DFT results

| crystal | symmetry | system | method | remark | result | observed |
|---|---|---|---|---|---|---|
| tetragonal vanadium digermanide | I4/mmm, no. 139 | +1.8% shear, axes [001] and [110] | DFT (PBEsol) | - | minimum optical phonon frequency ω_min at the Γ point (imaginary modes negative) 172.7 cm^-1 | - |
| ZnWO4 | P2/c | +1.2% uniaxial strain along [001] | DFT (r2SCAN) | - | minimum optical phonon frequency ω_min at the Γ point (imaginary modes negative) 86.10 cm^-1; mean clamped-ion dielectric constant 4.914; n_∞ (orientational average) 2.217 | unstrained ZnWO4 (P2/c): refractive index = 2.19 (single crystal, at 633 nm) |
| MgHgZn2Te4 | P3m1 | - | DFT (LDA) | - | harmonic mean of the directional hole effective masses 0.161 m0 | - |
| orthorhombic Al4NAs3 | Amm2, no. 38 | - | GFN1-xTB (tight binding) | doubtful: it relaxed to a cell whose proportions differ from the given one's by over 8% | volume 18.3 A^3/atom | - |
| cubic Ga4Bi3Sb | P-43m, no. 215 | - | DFT (r2SCAN) | - | density of electronic states g(E) within roughly 0.4 eV on either side of the Fermi level 0.065 states/eV per atom; G_H 26.13 GPa; Young's modulus E in the Hill approximation 65.70 GPa; highest Γ-point phonon frequency of the simulation cell 199.1 cm^-1; mixing enthalpy with respect to F-43m GaSb and F-43m GaBi 5.006 meV/atom; Voigt-Reuss-Hill Poisson ratio ν_VRH 0.257 | - |
| Rb4HgP2 | R-3m | - | hybrid DFT (HSE06) | - | enthalpy of formation -0.39 eV atom⁻¹ | - |
| trigonal K2PbSnSb2 | P3m1, no. 156 | - | PET-OMat-S (machine-learned potential) | without LO-TO splitting | maximum zone-center phonon frequency (no LO-TO splitting) 166 cm^-1 | - |
| trigonal CsLiZnO2 | P3m1, no. 156 | - | TPSS | - | calculated E_gap 2.10 eV | - |
| orthorhombic red lead | Pbam, no. 55 | (100) in-plane biaxial strain of +1.5%, no out-of-plane cell relaxation | DFT (PBEsol) | without LO-TO splitting | maximum zone-center phonon frequency (no LO-TO splitting) 484 cm^-1 | unstrained Pb3O4 (minium, P42/mbc): highest zone-centre phonon = 548 cm⁻¹ (powder, 295 K, micro-Raman) |
| monoclinic MoWOF8 | Cm, no. 8 | - | TM | doubtful: the cells may be in different spin or electronic states, so their differences needn't come from the stated change | calculated E_gap 0.74 eV | - |
| Cs2RbTlF4 | P2/m | - | vdW-DF2 | - | enthalpy of formation -2.70 eV atom⁻¹ | - |
| cubic RuRh3 | Pm-3m, no. 221 | - | rSCAN | - | density of electronic states g(E) within roughly 0.4 eV on either side of the Fermi level 1.234 states/eV per atom | - |
| monoclinic ZrTiSi2 | P21/m, no. 11 | - | hybrid DFT (HSE06) | - | enthalpy of formation -0.90 eV atom⁻¹ | - |
| rhombohedral NaMgZnBO3Br2 | R3, no. 146 | - | hybrid DFT (HSE06) | - | calculated E_gap 5.34 eV | - |
| tetragonal BaZn2AgGe | I4mm, no. 107 | - | BEEF-vdW | doubtful: it includes the strain energy of another functional's geometry | enthalpy of formation -0.30 eV atom⁻¹ | - |
| ZnYSn2 | I4/mmm | - | optB88-vdW | doubtful: it includes the strain energy of another functional's geometry | enthalpy of formation -0.36 eV atom⁻¹ | - |
| rhombohedral NaLiSe | R-3m, no. 166 | - | DFT (r2SCAN) | - | calculated E_gap 3.36 eV | - |
| orthorhombic Cu2SiS3 | Cmc21, no. 36 | (001) biaxial strain, ε = -1% | hybrid DFT (HSE06) | - | calculated minimum direct band gap 2.657 eV; total energy per atom referenced to zero strain 1.770 meV/atom; direction-averaged in-plane stress σ_ip (positive for tension) -1.614 GPa | unstrained Cu2SiS3 (Cc): band gap = 2.56 eV (powder) |
| trigonal Y3PdIn2 | P-3m1, no. 164 | - | DFT (LDA) | - | enthalpy of formation -0.62 eV atom⁻¹ | - |
| AlB3N4 | Pm | -1% uniaxial strain along [001] | DD-PBE0 | - | calculated E_gap 4.48 eV | - |
| tetragonal Ge2Si | I-4m2, no. 119 | - | DFT (LDA) | - | volume 21.0 A^3/atom | - |
| tetragonal VMn2 | I4/mmm, no. 139 | - | optB88-vdW | without LO-TO splitting | maximum zone-center phonon frequency (no LO-TO splitting) 334 cm^-1 | - |
| triclinic MgGa2Te3Se | P1, no. 1 | - | DFT (PBEsol) | - | enthalpy of formation -0.51 eV atom⁻¹ | - |
| Si6GeC5 | P31m | - | DFT (r2SCAN) | - | volume 11.8 A^3/atom | - |